First-principles data

compound	space group	case	theory	remark	result	measured
FeCo$_{4}$Ni$_{3}$	Pm	-	PBEsol	-	mean atomic volume 10.5 Å^3/atom	-
K$_{2}$PdTe$_{2}$(100) surface	Immm	slab thickness = 12.0 Å	r2SCAN	-	calculated VBM–CBM gap 0.00 eV	-
ZrWMo$_{2}$S$_{8}$	P3m1	bismuth-on-molybdenum substitution (Bi$_{Mo}$) (site 2 of 2), 1 in every 8 substituted	r2SCAN	-	average DOS within approximately ±0.4 eV of the Fermi level 0.199 states/eV per atom	-
Al2B3N5	Imm2	Ge substituting for B (site 2 of 2), 1 in 15	PBEsol	-	calculated largest eigenvalue gap in the neighborhood of the Fermi level 2.808 eV; calculated HOMO-LUMO gap 0.000 eV	-
SnSb$_{2}$Te$_{4}$	R-3m	niobium-on-tin substitution (Nb$_{Sn}$), 1 in every 4 substituted	r2SCAN+rVV10	-	lattice parameter a 4.326 Å; c 41.72 Å; mean distance between the dopant and its 6 nearest neighbours 2.927 Å; relative change in mean atomic volume -1.169 %	-
Ta5W6Mo	Immm	(001) surface, 6.8 Å film	PBEsol	-	work function φ 4.84 eV	-
Co$_{4}$Ni$_{2}$Cu	P3m1	silver-on-nickel substitution (Ag$_{Ni}$) (site 3 of 4), 25% Ag doping	TM	-	average DOS within approximately ±0.4 eV of the Fermi level 0.898 states/eV per atom; spin polarization around the Fermi energy -64.05 %; total spin magnetic moment of the cell 15.33 μB; highest spin magnetic moment among all atomic sites 1.797 μB	-
V$_{3}$AgS$_{6}$(11-20) surface	R-3	slab thickness = 5.5 Å	PET-OMat-S (machine-learned potential)	doubtful: the cells may differ in a second way, such as a distortion that only some of them made, so their differences needn't come from the stated change	surface formation energy 0.26 J m-2	-
GeS	P3m1	sheet, 2 layers	HSE06	-	calculated VBM–CBM gap 1.90 eV	GeS (Pnma): band gap = 1.6 eV (nanostructure, 60 layers, absorption edge)
AuSi$_{7}$C$_{8}$	Cm	well-separated dopants	AM05	doubtful: it includes the strain energy of another functional's geometry	pair binding energy (negative = bound) -1.928 eV	-
InScO3	R3m	(11-20) surface, 3.4 Å film	r2SCAN	-	ionization energy 5.93 eV	-
Ti$_{4}$MnIr	-	(110) slab, ~8 Å thick	r2SCAN	doubtful	work function φ 4.31 eV	-
B3 aluminum antimonide	-	copper-on-aluminum substitution (Cu$_{Al}$), 1 in every 27 substituted	r2SCAN+rVV10	-	energy of substitution 1.80 eV	-
Ta$_{2}$RuN$_{3}$(10-10) surface	P-62m	slab thickness = 13.3 Å	HSE12	-	work function φ 4.64 eV	-
BaCaSb(100) surface	P4/nmm	slab thickness = 9.9 Å	HSE06	-	calculated VBM–CBM gap 0.00 eV	-
MgZnSi$_{2}$O$_{6}$	C2/c	cadmium-on-zinc substitution (Cd$_{Zn}$), 1 in every 4 substituted	r2SCAN	-	lattice parameter a 9.718 Å; b-axis lattice constant 9.050 Å; c 5.284 Å; mean distance between the dopant and its 4 nearest neighbours 2.252 Å; relative change in mean atomic volume 0.488 %	-